First-principles data

[rev-vdW-DF2] HgBr in I4/mmm, -0.8% strain applied along the [100] axis: calculated smallest direct gap = 2.288 eV
[HSE06@PBE] BC2N in P2221, at 6 GPa: calculated smallest direct gap = 3.382 eV
[DFT-PBE] K₂SnCl₆ in Fm3̄m: calculated smallest direct gap = 2.335 eV
[DFT (LDA)] HfSiN₂O in Cc, at the lattice parameters of GeSiN₂O: calculated smallest direct gap = 3.664 eV
[DFT-r2SCAN] YAlO3 in R32: calculated smallest direct gap = 4.846 eV
[DFT-PBE] Sc₂GaN₃ in Immm, at the lattice parameters of Sc₂InN₃: calculated smallest direct gap = 1.464 eV
[DFT-HSE06] low quartz (SiO₂), -3% strain applied along the [11̄00] axis: calculated smallest direct gap = 7.885 eV [observed: unstrained SiO2 (P42/mnm): optical gap 8.75 eV (single crystal, 290 K, optical absorption threshold)]
[RPBE+D3] InAlSb₂ in P4̄m2: calculated smallest direct gap = 0.626 eV
[HSE06@PBE] In₂BrI in Cm, +2% (001) biaxial strain, out-of-plane dimension fixed: calculated smallest direct gap = 1.153 eV
[HSE06@PBE] MgCdAl₄O₈ in F4̄3m: calculated smallest direct gap = 5.118 eV
[DFT-HSE06] Mg3CdO4 in Pm-3m, -1.5% biaxial strain in the (111) plane: calculated smallest direct gap = 4.620 eV
[GW (G0W0@PBE)] Al₃As₂Sb in P3m1: calculated smallest direct gap = 1.560 eV
[GW (G0W0@PBEsol)] MgZn₃O₄ in P3m1, +1.6% (0001) biaxial strain, out-of-plane dimension fixed: calculated smallest direct gap = 2.441 eV [observed: MgZn3O4 (alloy, P63mc): band gap 3.83 eV (film, optical absorption)]
[HSE06@PBE] InAl₂P₃ in Pmm2, +2% strain applied along the [010] axis: calculated smallest direct gap = 2.133 eV
[PBE+D3(BJ)] Zn2SnSiO6 in R3, +2.4% biaxial strain in the (0001) plane, other dimensions held: calculated smallest direct gap = 2.066 eV
[AM05] MoTe₂, ultrathin sheet: calculated smallest direct gap = 1.210 eV